Calculated properties

Compound, Space group, System, Functional, Remark, Result, observed
manganese aluminum cobalt carbide (Mn₂AlCoC₄), "C2, No. 5", -, PBEsol, -, volume 10.2 Å³/atom, -
NpSbSe, "P4/nmm, No. 129", "I atom occupying a Se lattice site, 1 in 8", SCAN+rVV10, -, density of states within about 0.4 eV of the Fermi level 2.166 states/eV per atom; spin polarisation near the Fermi level 93.30 %; net spin moment of the cell 31.72 μB; largest spin moment on one atom 4.047 μB, -
YGa6Al, P4/mmm, "neutral C interstitial, 64-atom cell, from the pure elements", r²SCAN, doubtful, formation energy 1.50 eV, -
SrCuIn3, I4mm, "(100) surface, 4.5 Å film", PBEsol, -, surface energy 0.82 J/m2, -
CaIrRu, Imma, -, HSE06, -, density of states within about 0.4 eV of the Fermi level 0.685 states/eV per atom, -
lanthanum gold silicide (LaAuSi), "P-6m2, No. 187", "(11-20) slab, 6.5 Å film", MS1, -, calculated band gap 0.00 eV, -
zinc lead selenide (Zn₃PbSe₄), "Pm-3m, No. 221", -, HISS, -, volume 21.5 Å³/atom, -
INU, "P4/nmm, No. 129", -, rVV10, -, lattice constant a 3.947 Å; lattice constant c 9.427 Å; density 8.570 g/cm³; mean distance to the nearest neighbour 2.669 Å; mean spacing of the layers 9.427 Å, "a = 3.99, c = 9.206 Å (diffraction)"